First-principles data

Formula & Space group & Case & experiment & Method & Remark & Result \\
\hline
Al2BiSbO8 & Cmmm & on the lattice of Sc2BiSbO8 & - & mBJ & - & calculated lowest direct band-gap energy E$_{dir}$ 0.608 eV \\
4H-Ag & P63/mmc & - & - & EAM (force field) & without LO-TO splitting & top zone-centre optical mode 171 cm-1 \\
alpha-nitrogen (N) & - & pressure: 3 GPa & N2 (Pa-3) at ambient pressure: highest zone-centre phonon = 2328 cm⁻¹ (Raman) & vdW-DF-cx & without LO-TO splitting & top zone-centre optical mode 2280 cm-1 \\
BaNiSn2Ge & I4mm & - & - & MACE-MPA-0 (machine-learned potential) & - & volume 24.6 A^3/atom \\
θ-alumina & C2/m & (001) biaxial strain, ε = -1% & unstrained Al2O3 (C2/m): volume = 9.37 Å³/atom (diffraction) & r2SCAN & - & volume 9.2 A^3/atom \\
TiNb5N3 & Cm & - & - & r2SCAN & - & density of electronic states g(E) within roughly 0.2 eV on either side of the Fermi level 0.326 states/eV per atom \\
Cu2NiSiO4 & P2/m & -1.6% uniaxial strain along [001] & - & r2SCAN & without LO-TO splitting & top zone-centre optical mode 813 cm-1 \\
tetragonal CdZn$_2$STe$_2$ & I-4m2 & - & - & LDA & - & volume 26.0 A^3/atom \\
orthorhombic calcium orthostannate & Pbam & - & - & PBEsol+D3 & - & formation energy per atom -2.73 eV per atom \\
WRuAl2 & I4/mmm & - & - & HSE06 & - & calculated energy band gap 0.00 eV \\
rhombohedral Mo$_2$CrMn$_3$ & R-3m & (0001) biaxial strain, ε = +0.5% & - & PBEsol & - & volume 12.2 A^3/atom \\
tetragonal LaRuGe & P4/nmm & - & - & PET-OMat-S (machine-learned potential) & - & volume 22.4 A^3/atom \\
monoclinic CaGeTeSe & P2/m & - & - & PBEsol & doubtful: the cell and its end members may not have kept one structure & E$_{mix}$ (ref. CaGeTe$_2$ and CaGeSe$_2$, both R-3m) 42.12 meV atom⁻¹ \\
tetragonal ordered AuBr$_{0.5}$I$_{0.5}$ & P-42$_1$m & - & - & LDA & - & calculated lowest direct band-gap energy E$_{dir}$ 1.371 eV \\
rhombohedral HgZn$_3$Se$_3$Te & R3m & - & - & PBEsol & - & formation energy per atom -0.47 eV per atom \\
tetragonal ordered AlAs$_{0.25}$Sb$_{0.75}$ & I-42m & - & - & rSCAN & doubtful: it includes the strain energy of another functional's geometry & formation energy per atom -0.35 eV per atom \\
Cd3HgSTe3 & P3m1 & - & - & Stillinger-Weber (force field) & - & wavenumber of the lowest-lying optical phonon at the Brillouin zone centre (negative if imaginary) 33.89 cm-1 \\
hexagonal molybdenum mononitride & P6$_3$/mmc & +1.5% axial strain in the [0001] direction & - & BEEF-vdW & - & density of electronic states g(E) within roughly 0.2 eV on either side of the Fermi level 0.404 states/eV per atom; elastic strain energy 4.445 meV atom⁻¹; stress along the uniaxial loading direction (positive for tension) 9.403 GPa \\
SrPdSn3 & I4mm & - & - & PBEsol & - & density of electronic states g(E) within roughly 0.2 eV on either side of the Fermi level 0.339 states/eV per atom; direction-averaged Drude plasma frequency 4.558 eV; ω$_p$ (basal plane) 4.899 eV; intraband plasma energy for polarisation parallel to the c axis 3.785 eV; direction-averaged resistivity scaling figure of merit (ρ$_{0λ}$) 19.17 10⁻¹⁶ Ω m²; basal-plane resistivity scaling figure of merit (ρ$_{0λ}$) 17.20 10⁻¹⁶ Ω m² \\
tetragonal VCo$_3$Al$_2$ & P4/mmm & +1.2% axial strain in the [001] direction & - & HISS & doubtful & elastic strain energy 0.077 meV atom⁻¹; stress along the uniaxial loading direction (positive for tension) 0.492 GPa \\
orthorhombic In$_5$GaSb$_6$ & C222 & - & - & PET-MAD-S 1.6 (machine-learned potential) & - & volume 33.9 A^3/atom \\
trigonal TiV$_2$Si$_2$C$_5$ & P3m1 & keeping the TiNb$_2$Si$_2$C$_5$ lattice & - & r2SCAN & - & mean NN distance 1.980 Å; mean distance d$_{avg}$ of the 4 nearest atoms from the V site 2.007 Å \\
rhombohedral strontium iodide & R-3m & - & - & evGW0@r2SCAN & - & calculated energy band gap 5.98 eV \\
rhombohedral Ge$_4$C & R3m & - & - & AM05 & - & calculated energy band gap 0.00 eV \\
trigonal InGa$_2$Al$_3$As$_6$ & P3m1 & (0001) biaxial strain, ε = +1.5% & - & HSE06 & - & lattice parameter a 4.117 Å; unit-cell edge length c 19.93 Å; theoretical density 4.453 g/cm^3; mean NN distance 2.484 Å; minimum first-shell distance around Ga 2.477 Å; longest Ga–neighbour distance in the first coordination sphere 2.508 Å \\
triclinic Cu$_2$InAlSeS$_3$ & P1 & - & - & PET-MAD-S 1.6 (machine-learned potential) & - & polycrystalline shear wave velocity 2.437 km s⁻¹; elastic-constant Debye temperature T$_D$ 297.3 K \\
cubic MgYCo$_4$ & F-43m & - & - & mBEEF & - & volume 14.3 A^3/atom \\
Pb2SnSTe2 & P3m1 & +1.6% biaxial strain in the (0001) plane, other dimensions held & - & LDA & - & wavenumber of the lowest-lying optical phonon at the Brillouin zone centre (negative if imaginary) -42.41 cm-1 \\
rhombohedral WSTe & R3m & - & - & rev-vdW-DF2 & - & calculated energy band gap 0.34 eV \\
hexagonal Ru$_2$Si & P-62m & - & - & optB86b-vdW & doubtful: it includes the strain energy of another functional's geometry & formation energy per atom -0.27 eV per atom \\
orthorhombic Na$_2$PbGeTe$_2$Se$_2$ & Fmm2 & - & - & PBEsol & doubtful & ε(0) 30.1 \\
monoclinic Pb$_2$Sn$_2$Se$_2$STe & Cm & (001) biaxial strain, ε = +2% & - & TASK & - & calculated lowest direct band-gap energy E$_{dir}$ 1.018 eV \\